Computed values

Compound & Symmetry & System & Theory & Remark & Computed band gap [eV] & experiment \\
\hline
ZrSi$_{2}$N$_{4}$ & R3m & +3.6% biaxial strain in (0001), no Poisson relaxation & PBE & - & 2.0 & - \\
lithiophilite (lithium manganese(II) phosphate) & - & - & PBEsol+U & not the ground state & 3.3 & - \\
HgSe & P3221 & - & HSE06@PBE & - & 1.7 & HgSe (F-43m): band gap = 0.0 eV (zero-gap material) \\
MgZnO$_{2}$ & P3m1 & - & HSE06@PBE & - & 3.3 & MgZnO2 (alloy, P63mc): band gap = 4.5 eV (film) \\
Hf3Zr2C2N3 & Cm & +1.5% biaxial strain in the (100) plane & LAK & - & 0.0 & - \\
Sc$_{3}$InAl$_{2}$N$_{6}$ & Amm2 & using the Sc$_{3}$GaAl$_{2}$N$_{6}$ cell parameters & HSE06 & - & 2.7 & - \\
ThP$_{2}$ & P4/nmm & - & r²SCAN & - & 0.0 & - \\
ditantalum pentoxide & Pmmn & - & HSE06@PBE & - & 4.1 & Ta2O5 (phase not stated): band gap = 4.2 eV (300 K) \\
CdSnO$_{2}$ & P4mm & - & HSE06@PBE & - & 1.1 & - \\
LaBiAl$_{2}$O$_{6}$ & I$\bar{4}$2m & (001)-plane biaxial strain: +1.2% & SCAN & - & 2.8 & - \\
Al$_{3}$PAsSb & Cm & (001)-plane biaxial strain: +1.5% & GW (G0W0@PBE) & - & 1.6 & - \\
tungsten dinitride & P$\bar{6}$m2 & -1% strain applied along the [1$\bar{1}$00] axis & HSE06 & - & 1.7 & - \\